DFT results

vdW-DF3-opt1 run on LiTlO (R-3m, rhombohedral) finished: elastic tensor component C33 = 46.38 GPa, elastic tensor component C44 = 16.32 GPa, Poisson's ratio (Hill) = 0.248
PBEsol run on ordered Hf0.5Ti2.5WZn2 (I4/mmm, tetragonal) finished: elastic tensor component C33 = 170.5 GPa, elastic tensor component C44 = 75.99 GPa, Poisson's ratio (Hill) = 0.313, longitudinal acoustic velocity (polycrystalline average) = 4.896 km/s, S-wave velocity of the polycrystalline material = 2.556 km/s, elastic Debye temperature θD = 340.2 K
rVV10 run on TaNbCSe2 (P3m1, trigonal) finished: elastic tensor component C33 = 75.77 GPa, elastic tensor component C44 = 18.26 GPa, Poisson's ratio (Hill) = 0.239
PBEsol run on MgLuPt2Al2 (P-3m1, trigonal) finished: elastic tensor component C33 = 130.3 GPa, elastic tensor component C44 = 41.33 GPa, orientationally averaged unscreened plasma frequency = 5.993 eV, unscreened plasma energy in the basal plane = 6.111 eV, free-carrier plasma energy in the c direction = 5.748 eV, bulk resistivity × MFP, directional mean = 10.51 10⁻¹⁶ Ω m²
rVV10 run on Mo3S5Te (P3m1, trigonal) finished: elastic tensor component C33 = 51.82 GPa, elastic tensor component C44 = 8.56 GPa, Poisson's ratio (Hill) = 0.273
PBEsol run on K2AsF5 (I4mm, tetragonal) finished: elastic tensor component C33 = 33.15 GPa, elastic tensor component C44 = 5.71 GPa, longitudinal acoustic velocity (polycrystalline average) = 3.196 km/s, S-wave velocity of the polycrystalline material = 1.610 km/s, elastic Debye temperature θD = 208.9 K
rVV10 run on P2Te2S (R-3m, rhombohedral) finished: elastic tensor component C33 = 45.24 GPa, elastic tensor component C44 = 15.27 GPa, Poisson's ratio (Hill) = 0.243, longitudinal acoustic velocity (polycrystalline average) = 3.917 km/s, S-wave velocity of the polycrystalline material = 2.282 km/s, elastic Debye temperature θD = 259.7 K
PBEsol run on Zr4AuGaN2 (P-6m2, hexagonal) finished: elastic tensor component C33 = 278.2 GPa, elastic tensor component C44 = 67.91 GPa, Poisson's ratio (Hill) = 0.305, longitudinal acoustic velocity (polycrystalline average) = 5.522 km/s, S-wave velocity of the polycrystalline material = 2.923 km/s, elastic Debye temperature θD = 386.7 K
rev-vdW-DF2 run on SnZrSe4 (I-4, tetragonal) finished: elastic tensor component C33 = 32.31 GPa, elastic tensor component C44 = 12.13 GPa, Poisson's ratio (Hill) = 0.297, longitudinal acoustic velocity (polycrystalline average) = 2.499 km/s, S-wave velocity of the polycrystalline material = 1.343 km/s, elastic Debye temperature θD = 141.7 K
r²SCAN run on CaYAg2Ge2 (P-3m1) finished: elastic tensor component C33 = 76.38 GPa, elastic tensor component C44 = 35.57 GPa, Poisson's ratio (Hill) = 0.249, longitudinal acoustic velocity (polycrystalline average) = 4.394 km/s, S-wave velocity of the polycrystalline material = 2.541 km/s, elastic Debye temperature θD = 300.9 K
PBEsol run on NbNiCuAl (P63mc) finished: elastic tensor component C33 = 331.8 GPa, elastic tensor component C44 = 84.91 GPa, Poisson's ratio (Hill) = 0.289, longitudinal acoustic velocity (polycrystalline average) = 6.374 km/s, S-wave velocity of the polycrystalline material = 3.471 km/s, elastic Debye temperature θD = 482.7 K
PBEsol run on ordered AlP0.25As0.5Sb0.25 (I-4, tetragonal) finished: elastic tensor component C33 = 103.2 GPa, elastic tensor component C44 = 48.55 GPa, highest Γ-point phonon frequency of the simulation cell = 390.2 cm^-1, Poisson's ratio (Hill) = 0.272, theoretical Vickers hardness (Hv, empirical model) = 5.679 GPa, longitudinal acoustic velocity (polycrystalline average) = 5.769 km/s
PBEsol run on TaMoInC (P-3m1, trigonal) finished: elastic tensor component C33 = 304.9 GPa, elastic tensor component C44 = 111.4 GPa, Poisson's ratio (Hill) = 0.278, longitudinal acoustic velocity (polycrystalline average) = 5.266 km/s, S-wave velocity of the polycrystalline material = 2.920 km/s, elastic Debye temperature θD = 394.2 K
HSE06 run on W2P3 (P-6m2, hexagonal) finished: elastic tensor component C33 = 502.7 GPa, elastic tensor component C44 = 111.9 GPa, Poisson's ratio (Hill) = 0.272, longitudinal acoustic velocity (polycrystalline average) = 5.963 km/s, S-wave velocity of the polycrystalline material = 3.338 km/s, elastic Debye temperature θD = 444.4 K
LDA run on CsGeSbBr6 (P312, trigonal) finished: elastic tensor component C33 = 7.14 GPa, elastic tensor component C44 = 7.47 GPa, Poisson's ratio (Hill) = 0.367, longitudinal acoustic velocity (polycrystalline average) = 1.771 km/s, S-wave velocity of the polycrystalline material = 0.811 km/s, elastic Debye temperature θD = 81.19 K
PBEsol run on silver indium selenide (P3m1, trigonal) finished: elastic tensor component C33 = 74.14 GPa, elastic tensor component C44 = 8.48 GPa, Poisson's ratio (Hill) = 0.408, longitudinal acoustic velocity (polycrystalline average) = 3.340 km/s, S-wave velocity of the polycrystalline material = 1.319 km/s, elastic Debye temperature θD = 147.3 K [experimental value: AgInSe2 (chalcopyrite, I-42d): Debye temperature 138 K (single crystal); AgInSe2 (tetragonal chalcopyrite, I-42d): longitudinal speed of sound 3.296 km/s (ceramic, ultrasonic resonance interference), transverse speed of sound 1.515 km/s (ceramic, ultrasonic resonance interference)]
PBEsol run on SrMgTiPt2 (I-4m2, tetragonal) finished: elastic tensor component C33 = 149.3 GPa, elastic tensor component C44 = 26.70 GPa, Poisson's ratio (Hill) = 0.364, longitudinal acoustic velocity (polycrystalline average) = 3.889 km/s, S-wave velocity of the polycrystalline material = 1.799 km/s, elastic Debye temperature θD = 219.8 K
HSE06 run on ZrNiAuAl (P-3m1, trigonal) finished: elastic tensor component C33 = 259.9 GPa, elastic tensor component C44 = 68.42 GPa, Poisson's ratio (Hill) = 0.296, longitudinal acoustic velocity (polycrystalline average) = 5.136 km/s, S-wave velocity of the polycrystalline material = 2.764 km/s, elastic Debye temperature θD = 361.4 K
LDA run on KPbSb (P63mc) finished: elastic tensor component C33 = 28.81 GPa, elastic tensor component C44 = 15.42 GPa, Poisson's ratio (Hill) = 0.256, longitudinal acoustic velocity (polycrystalline average) = 2.689 km/s, S-wave velocity of the polycrystalline material = 1.539 km/s, elastic Debye temperature θD = 155.8 K
PBEsol run on Ti2IrNi3 (R-3m, rhombohedral) finished: elastic tensor component C33 = 359.2 GPa, elastic tensor component C44 = 104.2 GPa, bulk resistivity × MFP, directional mean = 12.43 10⁻¹⁶ Ω m², ρλ perpendicular to the c-axis = 13.40 10⁻¹⁶ Ω m², ρλ figure of merit for c-axis transport = 10.85 10⁻¹⁶ Ω m², Poisson's ratio (Hill) = 0.300
PBEsol run on Li2AuAs (P63/mmc, hexagonal) finished: elastic tensor component C33 = 80.56 GPa, elastic tensor component C44 = 17.75 GPa, Poisson's ratio (Hill) = 0.302, longitudinal acoustic velocity (polycrystalline average) = 3.608 km/s, S-wave velocity of the polycrystalline material = 1.920 km/s, elastic Debye temperature θD = 250.7 K
PBEsol run on LaScNi2Ga2 (P-3m1, trigonal) finished: elastic tensor component C33 = 116.5 GPa, elastic tensor component C44 = 6.29 GPa, orientationally averaged unscreened plasma frequency = 3.577 eV, unscreened plasma energy in the basal plane = 3.726 eV, free-carrier plasma energy in the c direction = 3.258 eV, bulk resistivity × MFP, directional mean = 14.88 10⁻¹⁶ Ω m²
PBEsol run on Mo2Al2C (P63/mmc, hexagonal) finished: elastic tensor component C33 = 373.5 GPa, elastic tensor component C44 = 29.20 GPa, Poisson's ratio (Hill) = 0.327, longitudinal acoustic velocity (polycrystalline average) = 6.249 km/s, S-wave velocity of the polycrystalline material = 3.166 km/s, elastic Debye temperature θD = 435.4 K
HSE06 run on ordered InP0.25Sb0.75 (P3m1, trigonal) finished: elastic tensor component C33 = 99.16 GPa, elastic tensor component C44 = 20.68 GPa, Poisson's ratio (Hill) = 0.281, theoretical Vickers hardness (Hv, empirical model) = 3.711 GPa, longitudinal acoustic velocity (polycrystalline average) = 3.853 km/s, S-wave velocity of the polycrystalline material = 2.125 km/s